Computed values

crystal & symmetry & case & theory & remark & result & measured \\
\hline
L12 VPd3 & - & - & MACE-MPA-0 (machine-learned potential) & - & bulk modulus 177 GPa & VPd3 (I4/mmm): bulk modulus 180.3 GPa (ultrasonic sound velocities at 10 MHz) \\
NbSn2O6 & P-3m1 & - & PBE & - & formation energy -1.72 eV per atom & - \\
h-BN & P63/mmc & - & optB88-vdW & - & volume 9.0 Å³ per atom & volume 9.04 Å³/atom (diffraction) \\
ordered Al0.75In0.25N & Pm-3m & [110] axis strained uniaxially by -2% & PET-OMat-S (machine-learned potential) & without LO-TO splitting & highest zone-center phonon 772 cm⁻¹ & - \\
TiMoTe4 & P-6m2 & biaxially strained by -1.2% in the (0001) plane & r2SCAN+SOC & - & density of states within about 0.2 eV of the Fermi level 0.243 states/eV per atom & - \\
ordered LuSb0.75P0.25 & Pm-3m & - & PET-MAD-S 1.6 (machine-learned potential) & - & bulk modulus 72 GPa & - \\
Cr2Te3 & R-3 & biaxially strained by -1% in the (11-20) plane & MACE-MPA-0 (machine-learned potential) & - & volume 25.4 Å³ per atom & unstrained Cr2Te3 (P-31c): volume 24.27 Å³/atom (diffraction) \\
ordered WS0.25Se1.75 & Pm & (001)-plane biaxial strain: +1%, cell clamped out of plane & PBE+D3(BJ) & doubtful & electron effective mass 0.49 electron masses & - \\
SnWO5 & Cm & at a pressure of 10 GPa & PBEsol & - & calculated smallest direct gap 1.896 eV & - \\
Ge2Si & P3m1 & [11-20] axis strained uniaxially by -0.75% & GFN1-xTB (tight binding) & doubtful: the gap is so narrow that the bands may be inverted & hole mass (harmonic mean over directions) 0.086 m_e & - \\
tetragonal GeS2 & I-42d & biaxially strained by -1% in the (110) plane & PBE+D3(BJ) & - & hole mass (harmonic mean over directions) 0.570 m_e; energy relative to the unstrained cell 0.784 meV/atom; mean in-plane stress, positive in tension -0.529 GPa & - \\
MoSSe & - & two-dimensional crystal & HSEsol & doubtful & electron affinity 3.50 eV & - \\
BaLi9Co2 & P6/mmm & - & MACE-MPA-0 (machine-learned potential) & - & volume 19.4 Å³ per atom & - \\
ordered Na0.5Li0.5AuGe & Imm2 & biaxially strained by +2.4% in the (100) plane & PET-OMat-S (machine-learned potential) & - & volume 20.0 Å³ per atom & - \\
Ru2AsS & Pmm2 & at a pressure of 15 GPa & PBE & - & density of states within about 0.2 eV of the Fermi level 0.514 states/eV per atom; mean Fermi velocity 3.872 10⁵ m/s & - \\
ordered Sn0.375Ge0.375Si0.25 & Pmm2 & [010] axis strained uniaxially by -1% & PET-OMAD-S (machine-learned potential) & - & volume 26.1 Å³ per atom & - \\